Crystal	Symmetry	System	Functional	Remark	Theoretical band gap [eV]	lab value
Ga1 Te1	-	2D sheet	PBE	-	1.42	-
Mg1 O1	F-43m, no. 216	(110) facet, 9.8 Å film	HSE06@PBE	-	4.44	bulk Mg1 O1 (magnesia, Fm-3m): band gap 7.8 eV
Ge1 O4 Ti1	Pmn21, no. 31	(100) facet, 8.7 Å film	PBE	-	2.20	-
Hg3SeTe2	P3m1	(11-20) surface, 4.5 Å film	LDA	-	1.64	-
Ga2 Se3	-	(010) surface slab, about 12 Å thick, with Te for the outermost Se	PBE0@PBE	-	2.69	-
Mg1 Se2 Zn1	P3m1, no. 156	(11-20) facet, 4.1 Å film	PW91	-	3.06	-
SiS2	Pa-3	(001) surface, 8.5 Å film	HSE06	doubtful: the cells may differ in a second way, such as a distortion that only some of them made, so their differences needn't come from the stated change	2.30	-
Al4 Ga1 In1 O12 Sc2	P1, no. 1	-	r²SCANh	-	5.24	-
B1 N1	P-6m2, no. 187	2D sheet, 3 layers	HSE06	-	5.77	B1 N1 (P-6m2): optical gap 5.83 eV (film, 1 layer, UV-vis absorption)
CaMg2Bi2	P-3m1	(0001) surface, 15.2 Å film	HSE06@PBE	-	1.24	-
Hf1 O4 Zr1	Pmmn, no. 59	(010) facet, 3.5 Å film	LDA	-	3.56	-
In2Ga2AlAs5	Cm	-	HSE06@PBE	-	1.20	-
Al2 In1 P3	P3m1, no. 156	(11-20) facet, 5.9 Å film	HSE06@PBE	-	1.27	-
Al3 Hf1 Ni3 Zr2	Amm2, no. 38	(010) facet, 17.8 Å film	PBE	-	0.00	-
Bi1 Cu1 O1 Se1	P4/nmm, no. 129	(100) facet, 4.0 Å film	PBE+D3	-	0.42	bulk Bi1 Cu1 O1 Se1 (ZrSiCuAs type, P4/nmm): band gap 0.8 eV (approximate)
Cd3 Th1	P63/mmc, no. 194	(0001) facet, 9.8 Å film	r2SCAN	-	0.00	-
Al1 In3 P4	P-43m, no. 215	-	PBE+D3(BJ)	-	1.04	Al1 In3 P4 (alloy, P63mc): band gap 2.05 eV (nanostructure, 300 K, cathodoluminescence)
Ba4 Ge2 S1 Se4 Te3	Pm, no. 6	-	HSE06@PBE	-	1.81	-
LiInTe2	P3m1	(11-20) surface, 6.9 Å film	PBE	-	1.18	bulk LiInTe2 (chalcopyrite, I-42d): band gap 1.46 eV
TiS3	P21/m	-	LDA	doubtful: the gap is so narrow that the bands may be crossed or inverted	0.14	band gap 1.3 eV
Ga1 In1 P2	P3m1, no. 156	(11-20) facet, 6.1 Å film	HSE06	-	1.79	Ga1 In1 P2 (phase not stated): band gap 1.83 eV (p-type)
alpha-Mg3Bi2	P-3m1	(11-20) surface, 9.3 Å film	PBE	doubtful: the gap is so narrow that the bands may be crossed or inverted	0.12	Mg3Bi2 (amorphous): optical gap 0.42 eV (film, annealed at 200 K, 40.4 at.% Bi, optical absorption)
HfPdSi	Pnma	(010) surface, 5.8 Å film	HSE03	-	0.00	-
Al1 Mo1 W1	I4mm, no. 107	(100) facet, 6.5 Å film	r2SCAN	-	0.00	-
Co1 Fe2 Mn1	P3m1, no. 156	(11-20) facet, 4.9 Å film	PBEsol	doubtful	0.00	-
In1 N2 Sc1	R-3m, no. 166	-	GW (G₀W₀@PBE)	-	2.92	-
tetragonal WSi2	I4/mmm, no. 139	(101) facet, 6.0 Å film	AM05	-	0.00	WSi2 (hexagonal, P6222): band gap 0.4 eV (film, thermal gap from intrinsic region above 800 K, metastable phase, sheet resistivity vs temperature)
Ga5 In1 Te6	Cm, no. 8	2D sheet, 1 layer	PBE+D3(BJ)	-	1.38	-
Ge1 O4 Si1	I41md, no. 109	-	PBEsol	-	3.02	-
H4MgCdO4	C2/m	-	HSE06	-	4.15	-
O4 Si1 Sn1	I-4, no. 82	(100) facet, 10.5 Å film	PBE	-	2.50	-
tetragonal AgGaS2	-	(110) facet, 4.0 Å film	HSE06@PBE	-	3.63	bulk AgGaS2 (I-42d): band gap 2.75 eV (298 K)